First-principles data

* triclinic C10H6F6N2O2 in P-1, no. 2, at 6 GPa: MACE-MPA-0+D3(BJ) (machine-learned potential) V/N 8.4 Å3/atom [lab value: C10H6F6N2O2 (P-1) at ambient pressure: volume 10.64 Å³/atom (294 K, diffraction)]
* SrLi2Se2 in I41/amd: evGW@r2SCAN computed minimum direct band gap 4.391 eV
* hexagonal Na1 O2 Ta1 in P63/mmc, no. 194: MACE-MPA-0 (machine-learned potential) minimum optical phonon frequency ω_min at the Γ point (imaginary modes negative) 63.89 1/cm
* tetragonal I1 Ni1 O3 Sr2 in P4/nmm, no. 129: AM05 net magnetic moment μ 0.13 μB/atom